DFT results

Formula & Space group & System & Method & Remark & Result & experiment \\
\hline
Cu1 La2 Ru1 Sb4 & P-4m2 & +1% biaxial strain in (100), no Poisson relaxation & PBE & - & density of states within about 0.2 eV of the Fermi energy 0.734 states/eV per atom; spin polarization around the Fermi energy 1.11 %; highest spin magnetic moment among all atomic sites 0.247 μB; strain energy per atom 2.104 meV/atom; mean in-plane stress (negative in compression) 1.384 GPa & - \\
2H-AlP & - & - & GFN1-xTB (tight binding) & - & atomic volume 21.5 Å³ per atom & - \\
F6 Li1 Mn1 V1 & P42nm & under biaxial strain of -1.5% in the (110) plane & PBEsol & - & atomic volume 11.2 Å³ per atom & unstrained F6 Li1 Mn1 V1 (P42nm): volume = 11.72 Å³/atom (293 K, diffraction) \\
ordered Hf0.6Zr0.4N & R-3m & - & r2SCAN & doubtful: it includes the strain energy of another functional's geometry & formation energy from the elements -1.99 eV per atom & - \\
ScAgBr4 & P2/m & - & LDA & without LO-TO splitting & top zone-centre optical mode 272 cm^-1 & - \\
ordered GaAs0.2Sb0.8 & I-4 & - & HSE06@PBE & - & calculated electronic band gap 0.75 eV & GaAs0.2Sb0.8 (alloy, F-43m): band gap = 0.68 eV (polycrystal, 300 K, optical) \\
Na2 O3 Ti1 & Immm & - & MACE-MPA-0 (machine-learned potential) & - & atomic volume 11.0 Å³ per atom & - \\
SrPbSn2O6 & I4mm & - & MACE-MPA-0 (machine-learned potential) & without LO-TO splitting & top zone-centre optical mode 707 cm^-1 & - \\
C2 Sn2 Sr3 Zr3 & P-4m2 & - & RPBE & - & density of states within about 0.2 eV of the Fermi energy 0.627 states/eV per atom & - \\
InAlO3 & R3c & +0.75% biaxial strain in the (0001) plane & PBEsol & - & strain energy per atom 1.491 meV/atom; mean in-plane stress (negative in compression) 3.388 GPa & - \\
zinc-blende InP & - & -2.25% [110] uniaxial strain, lateral dimensions fixed & PBEsol & - & strain energy per atom 4.900 meV/atom; σ (uniaxial, tension positive) -2.761 GPa & - \\
Al3 Ga3 N1 Sb5 & P3m1 & - & LDA & - & density of states within about 0.4 eV of the Fermi energy 0.158 states/eV per atom & - \\
Al1 B4 Ga1 V4 & Cmmm & - & MACE-MPA-0 (machine-learned potential) & - & compression modulus 238 GPa & - \\
O2 Si1 & Pna21 & +1.2% strain applied along the [001] axis & PBE+D3(BJ) & - & atomic volume 14.6 Å³ per atom & unstrained O2 Si1 (P3221): volume = 12.58 Å³/atom (298 K, diffraction) \\
ZrWN2 & P-6m2 & at 7.5 GPa & PBEsol & - & atomic volume 10.6 Å³ per atom & - \\
Co1 Ni2 Ru1 Si8 & P2/m & at 7.5 GPa & revPBE & - & density of states within about 0.4 eV of the Fermi energy 0.265 states/eV per atom & - \\